First-principles data

According to r²SCAN, pentasodium aluminate (Na$_{5}$AlO$_{4}$) (No. 61) has a ΔE(VB1–VB2) of 0.00 eV.
At the r²SCAN level, EuMnOsP$_{2}$ (No. 119) shows a per-atom electron population of the occupied Eu(5d) states of 1.8, a per-atom electron population of the occupied Eu(4f) states of 6.8, a barycentre of the filled part of the Eu 4f band referenced to the Fermi energy of -0.50 eV, a per-atom electron population of the occupied Mn(3d) states of 5.7, a barycentre of the filled part of the Mn 3d band referenced to the Fermi energy of -3.06 eV and a per-atom electron population of the occupied Os(5d) states of 7.1.
At the r2SCAN+U level, CoGa$_{2}$F$_{9}$ (No. 12) shows a 11 component of the elastic stiffness tensor in Voigt notation of 175 GPa, a 12 component of the elastic stiffness tensor in Voigt notation of 62.1 GPa, a 13 component of the elastic stiffness tensor in Voigt notation of 88.4 GPa, a 22 component of the elastic stiffness tensor in Voigt notation of 191 GPa, a 23 component of the elastic stiffness tensor in Voigt notation of 93.0 GPa and a 33 component of the elastic stiffness tensor in Voigt notation of 151 GPa.
At the r²SCAN level, marcasite-type cobalt diantimonide shows an abs(C$_{Q}$) for Sb of 263 MHz and a highest zero-field quadrupole resonance frequency of the Sb nuclei of 77.2 MHz.
At the r²SCAN level, La$_{5}$Y (No. 65) shows a net spin moment of 0.00 Bohr magnetons per atom.
At the r²SCAN level, TiRhGa2 (Cmcm) shows an ε$_{2}$^inter(3 eV) of 18 and an ε$_{2}$^inter(5 eV) of 8.0.
At the r2SCAN+rVV10 level, Y2NiSb4 (P-4m2) shows a per-atom electron population of the occupied Y(4d) states of 2.2, a barycentre of the filled part of the Y 4d band referenced to the Fermi energy of -2.58 eV, a per-atom electron population of the occupied Ni(3d) states of 8.9, a barycentre of the filled part of the Ni 3d band referenced to the Fermi energy of -2.08 eV, a per-atom electron population of the occupied Sb(5s) states of 1.6 and a barycentre of the filled part of the Sb 5s band referenced to the Fermi energy of -9.43 eV.
At the r2SCAN+rVV10 level, Rb2Eu2BiSb (P4mm) shows a computed minimum direct energy gap of 0.28 eV and a bandgap calculated with spin–orbit coupling (SOC) of 0.07 eV.
According to r2SCAN+U, RbCrMo$_{2}$O$_{8}$ (No. 164) has a volume of 17.2 Å³ per atom.
At the HSE06 level, Nd2Ti2O5S2 (I4/mmm) (remark: 4f levels left out) shows a computed minimum direct energy gap of 2.03 eV.
According to r²SCAN, Ta$_{5}$Nb$_{6}$Sb (No. 71) has a L* value of 77, an a* coordinate in CIELAB color space of 3, a b* value of 5 and a C*$_{ab}$ of 6.
According to r2SCAN+rVV10, Na$_{3}$Sr$_{2}$NbSe$_{6}$ (No. 12) has an effective mass of electrons along the crystallographic b axis of 1.1 m0, an electron effective mass at 3° from the a axis of 1.1 m0 and an electron mass 3° off the ab-plane normal of 1.3 m0.
According to r²SCAN, La$_{4}$NiAu (No. 11) has a density of states at the Fermi energy including spin-orbit interaction of 0.89 per eV per atom.
According to r²SCAN, MgPtZn (No. 63) has a 11 component of the elastic stiffness tensor in Voigt notation of 208 GPa, a 12 component of the elastic stiffness tensor in Voigt notation of 78.9 GPa, a 13 component of the elastic stiffness tensor in Voigt notation of 96.2 GPa, a 22 component of the elastic stiffness tensor in Voigt notation of 114 GPa, a 23 component of the elastic stiffness tensor in Voigt notation of 62.7 GPa and a 33 component of the elastic stiffness tensor in Voigt notation of 171 GPa.
According to r2SCAN+rVV10, the rubidium nickel uranium telluride Rb2Ni2UTe4 (P-1) has a m$_{e}$* of 2.40 m0.
According to r²SCAN, Li$_{3}$PdF$_{6}$ (No. 148) has a m$_{e}$* of 11.00 m0.
According to r2SCAN+U, CrVO4-type iron orthovanadate has a dE_g/dP of -2.8 meV/GPa, a computed bandgap volume deformation potential α$_{V}$ of 0.27 eV, a computed volume deformation potential of the minimum direct band gap of 0.27 eV, a logarithmic derivative of the magnetic moment with respect to volume of 0.07 and a modulus of hydrostatic compression of 94.8 GPa. Experiment gives FeVO4 (P2/c) a bulk modulus of 174 GPa (high-pressure powder XRD).
At the r²SCAN level, Ra$_{2}$CuWO$_{6}$ (No. 139) shows a valence-band separation E$_{v1}$ − E$_{v2}$ within the VBM spin channel of 0.00 eV.
According to r²SCAN, GdFe4Al8 (I4/mmm) has a modulus of rigidity (G) of 89.1 GPa, an elastic modulus of 214 GPa, a Poisson coefficient of 0.20, a density of 5.19 g/cm3, a modulus of hydrostatic compression of 118 GPa and a universal anisotropic index of 0.28.
At the r²SCAN level, Pd12Ag3Au (P4/mmm) shows a net spin moment of 0.16 Bohr magnetons per atom.
At the r²SCAN level, ScMgCu (No. 189) shows an electronic density of states at the Fermi level N(E$_{F}$) of 0.82 per eV per atom.
At the r²SCAN level, Ba4Cr2TaS9 (P321) shows a net spin moment of 0.31 Bohr magnetons per atom.
At the r2SCAN+rVV10 level, Bi$_{2}$TeS$_{5}$ (No. 63) shows an effective mass of electrons in the layer plane of 0.10 m0, an electron density-of-states effective mass of 0.82 m0, a conduction band effective density of states N$_{c}$ at 300 K of 1.9e+19 per cm³, a splitting between the lowest and second-lowest conduction bands of 0.21 eV, a hole effective mass m$_{h}$* of 0.55 m0 and an effective hole mass in the layer plane of 0.40 m0.
At the r²SCAN level, ZrAuGaAl (Pmmm) shows a volume of 17.4 Å³ per atom.